DFT results

| Compound | Symmetry | System | Theory | Remark | Result | experiment |
|---|---|---|---|---|---|---|
| F$_6$InNi | R-3, #148 | ferromagnetic | hybrid DFT (HSE06) | - | largest spin moment on one atom 0.881 μB | - |
| lithium niobate-type FeO$_3$Ti | - | - | DFT (r2SCAN) | - | largest spin moment on one atom 3.742 μB | FeO3Ti (R-3): ordered moment 4 μB (for Fe, approximate, neutron diffraction) |
| melilite-type Ge$_2$MnOS$_6$Sr$_2$ | - | collinear AFM, moments changing sign from one (100) plane to the next | AM05 | - | largest spin moment on one atom 4.426 μB | - |
| BiCa$_2$O$_6$Ru | C2/m, #12 | - | DFT (r2SCAN) | - | largest spin moment on one atom 2.070 μB | - |
| ZrVSi2O7 | C2 | spins ferromagnetic | optB88-vdW | - | largest spin moment on one atom 2.649 μB | - |
| copper metasilicate | Pmma, #51 | -2.4% (001) biaxial strain, out-of-plane dimension fixed | AM05+SOC | not the ground state | largest spin moment on one atom 0.625 μB; largest orbital moment on one atom, in size 0.064 μB | - |
| CrCu$_2$Se$_4$Si | Pmn2$_1$, #31 | - | hybrid DFT (HSE06) | - | largest spin moment on one atom 3.697 μB | - |
| AgF$_6$Ru | R-3, #148 | +2.4% uniaxial deformation along [0001], cell otherwise fixed | hybrid DFT (HSE06) | - | largest spin moment on one atom 2.272 μB; energy relative to the unstrained cell -0.284 meV/atom; uniaxial stress, positive in tension 0.360 GPa | - |
| GdCo2Ge2 | No. 139 | +4.5% [001]/[100] shear strain | DFT (r2SCAN) | doubtful: the result may have an error that comes from the set-up or the analysis | largest spin moment on one atom 7.153 μB | - |
| F$_3$GaV | Pm-3m, #221 | (001) plane strained biaxially by -2% | DFT-PBEsol | - | largest spin moment on one atom 2.183 μB; energy relative to the unstrained cell 6.682 meV/atom; mean in-plane stress, positive in tension -4.079 GPa | - |
| SrNiSb2O6 | R3 | - | hybrid DFT (HSE06) | - | largest spin moment on one atom 1.712 μB | - |
| O$_8$Ta$_2$TiY | P2, #3 | - | SCAN+rVV10 | - | largest spin moment on one atom 0.855 μB; median energy of the optical transitions 7.371 eV | - |
| CrO$_6$Sn$_2$ | P4$_2$/mnm, #136 | - | DFT (r2SCAN) | - | largest spin moment on one atom 2.084 μB; median energy of the optical transitions 4.841 eV | - |
| S$_8$TiVZr$_2$ | P-3m1, #164 | 2 GPa | r2SCANh | - | largest spin moment on one atom 1.282 μB | - |
| UPt2Si2 | I4/mmm | - | PBEsol+SOC | - | largest spin moment on one atom 1.692 μB; largest orbital moment on one atom, in size 2.162 μB | UPt2Si2 (P4/nmm): ordered moment 1.67 μB (for U) |
| Hf3VS2Se6 | P3m1 | - | hybrid DFT (HSE06) | - | largest spin moment on one atom 1.773 μB | - |
| Fe$_2$PdTe$_4$ | C2/m, #12 | spiral order, spins rotating in 90° steps | DFT-PBEsol | - | largest spin moment on one atom 1.168 μB; energy relative to the parallel start 23.66 meV per Fe atom | - |
| BaF$_6$InV | P3m1, #156 | up-up-down magnetic order | hybrid DFT (HSE06) | - | largest spin moment on one atom 1.858 μB; energy relative to the parallel start -0.006 meV per V atom | - |
| FeNi$_2$Pt$_2$Si$_2$ | C2/m, #12 | spiral order, spins rotating in 120° steps | DFT (r2SCAN) | - | largest spin moment on one atom 2.754 μB | - |
| Mg$_3$O$_8$V$_2$Zn | R-3m, #166 | -2.4% uniaxial deformation along [0001] | DFT (r2SCAN) | - | largest spin moment on one atom 1.031 μB; energy relative to the unstrained cell 4.543 meV/atom; uniaxial stress, positive in tension -5.582 GPa | - |
| Cr$_2$N$_5$Nb$_2$Ta | Imm2, #44 | - | HISS | - | largest spin moment on one atom 2.658 μB | - |
| AuMn$_3$N | P-4m2, #115 | - | MGGAC | - | largest spin moment on one atom 3.630 μB | - |
| CoCs$_2$F$_6$K | Fm-3m, #225 | - | MN15-L | - | largest spin moment on one atom 0.001 μB | - |
| iron antimonate | I4$_1$md, #109 | (001) plane strained biaxially by -1.2% | hybrid DFT (HSE06) | doubtful: the result may have an error that comes from the set-up or the analysis | largest spin moment on one atom 4.154 μB | - |
| C$_{10}$H$_{10}$FeN$_4$O$_{10}$ | P-1, #2 | 1.5 GPa | mTASK | - | largest spin moment on one atom 3.782 μB | - |
| Nb$_2$O$_8$VW | Cmmm, #65 | - | DFT-PBEsol | not the ground state; doubtful: two programs disagree under PBEsol | largest spin moment on one atom 1.329 μB | - |
| chromium sulfide bromide | Pmmn, #59 | in the CrSCl lattice | hybrid DFT (HSE06) | - | largest spin moment on one atom 2.810 μB | unstrained CrSBr (orthorhombic FeOCl-type, Pmmn): ordered moment 3.09 μB (for Cr, 1.8 K, neutron powder diffraction) |
| Li$_3$O$_4$Pu | I4/mmm, #139 | - | DFT (r2SCAN) | - | largest spin moment on one atom 3.400 μB | - |
| ludlockite As$_{10}$Fe$_4$O$_{22}$Pb | - | (001) plane strained biaxially by -0.5% | HISS | not the ground state | largest spin moment on one atom 4.271 μB | - |
| CFeSi | C2/m, #12 | collinear AFM, moments changing sign from one (010) plane to the next | TM | - | largest spin moment on one atom 0.631 μB | - |
| manganese hexafluorotitanate | P-1, #2 | (010) plane strained biaxially by -1% | DFT-PBEsol | - | largest spin moment on one atom 4.274 μB; energy relative to the unstrained cell 0.387 meV/atom; mean in-plane stress, positive in tension -0.380 GPa | - |
| manganese gallium selenide | I-4, #82 | parallel (FM) spin order | hybrid DFT (HSE06) | - | largest spin moment on one atom 4.438 μB | MnGa2Se4 (I-4): ordered moment 4.8 μB (for Mn, neutron powder diffraction at 4.2 and 3 K) |